First-principles data

| Formula | Symmetry | System | Method | Remark | Volume [Å³ per atom] | observed |
|---|---|---|---|---|---|---|
| WTeO6 | R-3 | - | r2SCAN | - | 12.1 | - |
| aluminum vanadate (AlVO₄) | #63 | - | MACE-MPA-0 (machine-learned potential) | - | 11.4 | - |
| C₉H₃Cl₂NO₂S | #15 | - | r2SCAN+D4 | - | 13.0 | volume = 13.11 Å³/atom (120 K, diffraction) |
| MnIr₃Al₂ intermetallic | #123 | - | r2SCAN | not the ground state | 13.7 | - |
| Pb₄Zn₃Se₇ (lead zinc selenide) | #160 | pressure: 4 GPa | PBEsol | - | 22.4 | - |
| In₄N₂PAs | #8 | - | PBEsol | - | 20.6 | - |
| C₆H₂F₄O₂ | #14 | pressure: 1 GPa | HSE06+D3 | - | 10.1 | - |
| In₇PAs₄Sb₂ | #160 | - | r2SCAN+D3(BJ)-ATM | - | 29.6 | - |
| Pt₇Ni₅ intermetallic | #25 | (010)-plane biaxial strain: -2% | PBEsol | - | 13.1 | - |
| CoPdSi (cobalt palladium silicide) | #129 | - | MACE-MPA-0 (machine-learned potential) | - | 13.7 | - |
| MnPt₂Co₃ intermetallic | #12 | - | r2SCAN | - | 13.3 | - |
| Sc₂LiAgTe₄ (scandium lithium silver telluride) | #46 | - | MACE-MPA-0+D3(BJ) (machine-learned potential) | - | 25.3 | - |
| rock-salt zinc oxide | #225 | - | LDA | - | 9.4 | ZnO (P63mc): volume = 11.90 Å³/atom (293 K, diffraction) |
| CoNiCu₃Al₅ intermetallic | #99 | - | MACE-MPA-0 (machine-learned potential) | - | 12.5 | - |
| Cu₂HgSc₂S₅ (copper mercury scandium sulfide) | #8 | - | PBEsol | - | 21.3 | - |
| C₁₂H₁₆CdN₂Se₈ | #12 | - | rVV10 | - | 15.1 | - |
| Fe₉Al₂Ga intermetallic | #15 | - | MACE-MPA-0 (machine-learned potential) | - | 12.1 | - |
| Bi₆S₂Te₇ | #12 | - | PBEsol | - | 32.2 | - |
| Au₃Ag₄Cu₂Sb₃ (gold silver copper antimonide) | #156 | - | r2SCAN | - | 19.2 | - |
| WPd₇ intermetallic | #139 | - | PET-MAD-S 1.6 (machine-learned potential) | - | 14.9 | - |
| MnIrCuZn intermetallic | #216 | - | PET-OMat-S (machine-learned potential) | not the ground state | 13.6 | - |
| LiMgSc8Au2Zn4 | P2/m | - | PBEsol | - | 18.9 | - |
| Cs2PdS2 | Immm | - | SevenNet-l3i5+D3(BJ) (machine-learned potential) | - | 28.8 | - |
| C₆H₈As₂ | #14 | pressure: 4 GPa | r2SCAN+D3(BJ) | - | 8.8 | - |